Simulation summary

trigonal CoMg$_{5}$O$_{6}$ (space group #156) by PBEsol -> formation energy -2.35 eV/atom
cubic ordered Si$_{0.625}$Ge$_{0.375}$ (space group #215), at 1 GPa by Tersoff (force field) -> minimum optical phonon frequency ω$_{min}$ at the Γ point (imaginary modes negative) 178.7 cm^-1
alpha-quartz SiO$_{2}$ (space group #154) by PBEsol+D3(BJ)-ATM -> volume per atom 12.4 Å³/atom [experiment: volume = 12.56 Å³/atom (diffraction)]
tetragonal Ag$_{4}$PdNiSn$_{2}$ (space group #115), +4.5% shear strain between [001] and [110] by PW91 -> computed electronic band gap 0.00 eV
cubic NiRh$_{2}$Sn (space group #225) by rSCAN -> computed electronic band gap 0.00 eV
tetragonal ordered In$_{0.75}$Ga$_{0.25}$Se (space group #97), -2.4% biaxial strain in the (110) plane by PBE -> volume per atom 27.3 Å³/atom
trigonal CdSn$_{3}$O$_{4}$ (space group #156) by AM05 -> volume per atom 18.7 Å³/atom
zinc-blende AlSb, at 1.5 GPa by r2SCAN (remark: without LO-TO splitting) -> maximum zone-center phonon frequency (no LO-TO splitting) 324 cm^-1 [experiment: AlSb (F-43m) at ambient pressure: highest zone-centre phonon = 319 cm⁻¹ (infrared reststrahlen reflectivity)]